Q: What does PET-MAD-S 1.6 (machine-learned potential) give for HfN in P63/mmc (started as NiAs type)?
A: The ΔE_f is -1.55 eV per atom.
When HfN (Fm-3m) is measured, the formation enthalpy is -374 kJ/mol (298 K).

Task: estimate the PET-OMat-S (machine-learned potential) result for caesium calcium bromide in P63/mmc, #194.
Answer: ΔE_f -2.11 eV per atom

Q: What does GGA-PBE give for Fe3Co3Ni4 in P4mm?
A: The ΔE_f is -0.03 eV per atom.

Q: What does SevenNet-0 (machine-learned potential) give for Ba2SnRuO6 in P4/mmm, #123?
A: The ΔE_f is -1.99 eV per atom.

Q: What does MS2 give for BaCoSnTe4 in I-4, #82 (remark: doubtful: it includes the strain energy of another functional's geometry)?
A: The ΔE_f is -0.56 eV per atom.

Q: What does GGA-PBE give for BiAl3O6 in Cm, #8?
A: The ΔE_f is -2.22 eV per atom.

Task: estimate the GGA-PBEsol result for Sn2C5Si in P3m1, #156.
Answer: ΔE_f 1.09 eV per atom

Task: estimate the LDA result for rhombohedral Al4C3 in R-3m.
Answer: ΔE_f -0.14 eV per atom
As measured, Al4C3 (R-3m) has a formation enthalpy of -209 kJ/mol, or -0.309 eV/atom (298 K).

Task: estimate the GGA-PBE result for SnZn4O5 in R3m.
Answer: ΔE_f -1.30 eV per atom

Q: What does GGA-PBEsol give for orthorhombic CsCaI3 in Pnma?
A: The ΔE_f is -1.81 eV per atom.

Q: What does GGA-PBEsol give for Li5AsO in F-43m, #216?
A: The ΔE_f is -0.85 eV per atom.

Q: What does revPBE+D3(BJ) give for willemite-II trisilicon tetranitride in I-43d, #220?
A: The ΔE_f is -1.22 eV per atom.
Experiment gives Si3N4 (phase not stated) a formation enthalpy of -787.8 kJ/mol (298.15 K).